First-principles data

| formula | symmetry | case | method | remark | result | measured |
|---|---|---|---|---|---|---|
| Ti3Ni4 | R-3, rhombohedral | under 9 GPa pressure | DFT-PBEsol | - | volume 12 A^3/atom | Ti3Ni4 (R-3) at ambient pressure: volume 13.23 Å³/atom (diffraction) |
| cubic KTaO3 | - | +1% (110) biaxial strain, out-of-plane dimension fixed | DFT-HSE06 | - | calculated minimum direct band gap 4.070 eV; strain energy 3.641 meV per atom; direction-averaged in-plane stress σip (positive for tension) 4.891 GPa | unstrained KTaO3 (Pm-3m): smallest direct gap 4.15 eV (295 K, spectroscopic ellipsometry) |
| SrCaCoMoO6 | I-4, tetragonal | - | DFT-PBEsol | doubtful: two programs disagree under PBEsol | spin polarisation in the vicinity of the Fermi level -69.71 % | - |
| TiPtGe | P4/nmm | - | PBEsol+DMFT | - | long-time d-shell moment in the paramagnet (maximum over sites) 0.000 μB; largest instantaneous d-shell moment m_inst 1.563 μB; mass enhancement factor 1.080 | - |
| Ti6Ga2O | Fm-3m, cubic | - | DFT-HSE06 | - | volume 15 A^3/atom | - |
| Zr2CoNiSi2 | C2/m, monoclinic | - | DFT-PBEsol | - | bulk elastic modulus 183 GPa | - |
| V4CrMo | Cmmm, orthorhombic | - | PET-OMat-S (machine-learned potential) | - | volume 13 A^3/atom | - |
| Ca3Hf2Se7 | I4/mmm | - | DFT-HSE06 | - | calculated band gap 0.5 eV | - |
| Zr5Au3 | P4/mmm, tetragonal | - | MACE-MPA-0 (machine-learned potential) | - | C44 67.90 GPa; Poisson's ratio (Voigt–Reuss–Hill average) 0.369; polycrystalline longitudinal sound velocity 4.044 km/s; transverse elastic wave velocity in the polycrystal 1.844 km/s; θD from the mean sound velocity 224.8 K | - |
| 1T-VTe2 | - | +1% strain along [0001], no Poisson relaxation | PBEsol+DMFT | - | calculated band gap 0.0 eV | - |
| Cu3Ni3Cd2 | Pmmm, orthorhombic | - | DFT-PBEsol | without LO-TO splitting | highest-frequency Γ mode without LO–TO splitting 248 cm-1 | - |
| CuCl2 | - | nanosheet | r²SCAN+D4 | - | maximum site-projected spin moment 0.551 μB | - |
| Cd4Hf3SnO12 | P-1, triclinic | - | DFT-HSE06 | - | calculated minimum direct band gap 3.751 eV; median ħω of optical transitions 9.731 eV | - |
| GaAl3P2As2 | Cmm2 | - | PET-MAD-S 1.6 (machine-learned potential) | - | volume 22 A^3/atom | - |
| Sr2HfIrO6 | C2/m, monoclinic | - | DFT-PBEsol | without LO-TO splitting | highest-frequency Γ mode without LO–TO splitting 822 cm-1 | - |
| MoS3 | P-42_1m, tetragonal | - | DFT (LDA) | - | mean density of states in a window of roughly ±0.4 eV centred on EF 0.588 states/eV per atom | - |
| Hf2ZrN2 | R3m, rhombohedral | under 5 GPa pressure | DFT (LDA) | - | volume 13 A^3/atom | - |
| rhombohedral perovskite LaCuO3 | - | biaxially strained by +0.5% in the (0001) plane | DFT-PBEsol | doubtful | direction-averaged in-plane stress σip (positive for tension) 1.286 GPa | - |
| Ti2TaAlIr4Pt8 | Fmm2, orthorhombic | - | MACE-MPA-0 (machine-learned potential) | - | Voigt–Reuss–Hill shear modulus 128.8 GPa; VRH Young's modulus 336.5 GPa; Poisson's ratio (Voigt–Reuss–Hill average) 0.306; polycrystalline longitudinal sound velocity 5.044 km/s; transverse elastic wave velocity in the polycrystal 2.668 km/s; θD from the mean sound velocity 359.2 K | - |
| TiVFeCo | F-43m | -1.6% biaxial strain in the (001) plane | PBEsol+DMFT | - | long-time d-shell moment in the paramagnet (maximum over sites) 0.659 μB; largest instantaneous d-shell moment m_inst 1.939 μB; mass enhancement factor 1.885 | - |
| La2Rh4GaAl3 | P-4m2, tetragonal | - | DFT-HSE06 | - | frequency of the lowest Γ-point optical mode (negative values denote imaginary frequencies) 51.65 cm-1 | - |
| Sb4Te3 | R-3m | -1.2% uniaxial strain along [0001] | rev-vdW-DF2 | - | volume 32 A^3/atom | unstrained Sb4Te3 (R-3m): volume 31.50 Å³/atom (293 K, diffraction) |
| AgAl4 | R-3m | -3.6% uniaxial strain along [1-100], other dimensions held | HISS | - | mean density of states in a window of roughly ±0.2 eV centred on EF 0.240 states/eV per atom; strain energy 12.29 meV per atom; uniaxial stress (+ tensile, − compressive) -6.895 GPa | - |
| In7PAs4Sb2 | R3m | - | DFT (LDA) | - | volume 29 A^3/atom | - |
| In6Ag2Ga | P-3m1, trigonal | in the unit cell of Mg6Ag2Ga | DFT-r2SCAN | - | mean density of states in a window of roughly ±0.2 eV centred on EF 0.322 states/eV per atom | - |
| epsilon-Ti2N | P4_2/mnm, tetragonal | - | DFT-HSE06 | - | volume 12 A^3/atom | volume 12.37 Å³/atom (diffraction) |
| NbTe4 | P4/mcc, tetragonal | biaxially strained by -0.75% in the (100) plane | DFT-HSE06 | - | calculated band gap 0.0 eV | unstrained NbTe4 (P4/mcc): band gap 0 eV (metallic, no gap) |
| CaTaNO2 | P4mm, tetragonal | - | DFT-r2SCAN | - | CBM effective mass 0.62 mₑ | - |
| wurtz-stannite Cu2FeSiS4 | - | parallel spin alignment | PBEsol+U | - | maximum site-projected spin moment 3.308 μB | Cu2FeSiS4 (Pmn21): ordered moment 2.9 μB (for Fe, give or take 0.1, at 2 K, by neutron diffraction, on a powder) |
| IrNi5 | P-62m, hexagonal | biaxially strained by -1.5% in the (0001) plane | DFT (LDA) | - | mean density of states in a window of roughly ±0.2 eV centred on EF 1.699 states/eV per atom; spin polarisation in the vicinity of the Fermi level -33.33 %; maximum site-projected spin moment 0.634 μB; E_MCA (positive: easy axis, negative: easy plane) 0.383 meV per atom; MAE density (easy axis if positive) 5.801 MJ/m³; orbital magnetic moment of the most magnetic element 0.050 μB | - |
| Sn3S2Se4 | P-3m1, trigonal | P-3m1 ordered phase, 17% dissimilar pairs | DFT (LDA) | - | calculated band gap 0.6 eV | - |
| tetragonal BiFeO3 | - | - | r²SCAN+rVV10 | - | CBM effective mass 1.75 mₑ | - |